DFT results

HfSi2GeO8 (Pm)
functional: DFT-PBEsol
bulk modulus B: 28 GPa

orthorhombic Sr$_{2}$HfZrO$_{6}$ (Pmna, orthorhombic)
functional: MACE-MPA-0+D3(BJ) (machine-learned potential)
enthalpy of formation: -3.57 eV atom⁻¹

rhombohedral YScTe$_{2}$ (R$\bar{3}$m, rhombohedral)
functional: DFT-PBEsol
volume: 26.3 Å³ per atom

hexagonal PbCaO$_{2}$ (P$\bar{6}$m2, hexagonal)
functional: r2SCAN+D3(BJ)
directionally averaged hole effective mass (harmonic mean): 0.837 m_0

fcc Ag
functional: DFT-PBEsol
volume: 16.6 Å³ per atom
experiment: volume = 16.87 Å³/atom (diffraction)

PtPdSTe (R3m)
functional: DFT (LDA)
remark: doubtful: it includes the strain energy of another functional's geometry
enthalpy of formation: -0.18 eV atom⁻¹

cubic Li$_{4}$OS (P$\bar{4}$3m, cubic)
functional: MACE-MPA-0 (machine-learned potential)
lowest ω$_{opt}$(Γ) (< 0 if imaginary): 117.2 cm⁻¹

tetragonal SnSi$_{4}$Ge$_{5}$ (I$\bar{4}$m2, tetragonal)
functional: DFT-PBE
remark: doubtful: the gap is so narrow that the bands may be inverted
m$_{e}$*: 0.23 m_0

altaite (PbTe)
functional: DFT (LDA)
remark: without LO-TO splitting
maximum zone-center phonon frequency (no LO-TO splitting): 50 cm⁻¹
experiment: highest zone-centre phonon = 25.81 cm⁻¹ (rocksalt, single crystal, 100 K, inelastic neutron scattering)

cubic CoNiAl (F$\bar{4}$3m, cubic)
functional: DFT-PBEsol
enthalpy of formation: 0.05 eV atom⁻¹

rhombohedral Ge$_{7}$SeTe$_{6}$ (R3, rhombohedral)
functional: PET-MAD-S 1.6 (machine-learned potential)
elastic tensor component C$_{44}$: 32.09 GPa
polycrystalline Poisson's ratio ν (Hill average): 0.194
v$_{L}$ (polycrystal): 3.229 km s⁻¹
transverse sound velocity v$_{t}$ of the polycrystalline aggregate: 1.990 km s⁻¹
elastic Debye temperature θ$_{D}$: 216.8 K

SnGeBi$_{4}$Te$_{8}$, 2D form, +1.5% in-plane uniaxial strain perpendicular to the shortest lattice vector
functional: rev-vdW-DF2
ionisation energy: 5.07 eV

orthorhombic TaTi$_{3}$Si$_{4}$ (Pmmm, orthorhombic)
functional: DFT-PBEsol
density of states N(E) averaged over approximately E$_{F}$ ± 0.2 eV: 0.579 states/eV per atom

GeBiGaSe4 (I-4m2)
functional: DFT-PBEsol
N(E$_{F}$): 0.295 states/eV per atom

trigonal Ca$_{3}$SnI$_{8}$ (P3m1, trigonal)
functional: rev-vdW-DF2
a: 4.469 Å
cell length c: 27.94 Å
volumetric mass density: 4.310 g/cm³
mean nearest-neighbor separation: 3.149 Å

orthorhombic ZrTi$_{3}$Si$_{4}$ (Pmc2$_{1}$, orthorhombic), Pmc21 configuration, 40% heteroatomic pairs
functional: DFT-PBE
theoretical band gap E$_{g}$: 0.00 eV

rhombohedral Sn$_{2}$Pd$_{3}$Ge (R$\bar{3}$m, rhombohedral)
functional: SevenNet-0 (machine-learned potential)
remark: without LO-TO splitting
maximum zone-center phonon frequency (no LO-TO splitting): 212 cm⁻¹

monoclinic Sn$_{2}$Pt$_{2}$S$_{7}$Se (Cm, monoclinic)
functional: PET-OMat-S (machine-learned potential)
volume: 23.3 Å³ per atom

monoclinic PtWSe$_{4}$ (P2/m, monoclinic), under 2 GPa pressure
functional: optB88-vdW
density of states N(E) averaged over approximately E$_{F}$ ± 0.2 eV: 0.562 states/eV per atom

monoclinic SnGe$_{3}$Si$_{2}$N$_{8}$ (Pm, monoclinic), shear strain of +1.5% between the [001] and [010] directions
functional: MACE-MPA-0 (machine-learned potential)
total energy per atom referenced to zero strain: 0.464 meV/atom
τ$_{shear}$: 0.784 GPa

Co3Pt2Cu3Al8 (Pmm2)
functional: DFT-PBEsol
density of states N(E) averaged over approximately E$_{F}$ ± 0.4 eV: 0.383 states/eV per atom
spin polarization ratio near the Fermi energy: 1.45 %
maximum spin magnetic moment on a single atom: 0.552 μ_B

PbZnS2 (P63mc)
functional: DFT-PBE
m$_{e}$*: 0.32 m_0

tetragonal BaCuSeF (P4/nmm, tetragonal)
functional: WC
m$_{e}$*: 0.43 m_0

orthorhombic CuAl$_{7}$ (Cmmm, orthorhombic)
functional: DFT-PBE
volumetric mass density: 3.309 g/cm³
mean nearest-neighbor separation: 2.736 Å
a: 7.862 Å
unit cell dimension b: 11.51 Å
cell length c: 2.799 Å
mean bond length between the Cu site and its 12 nearest neighbours: 2.764 Å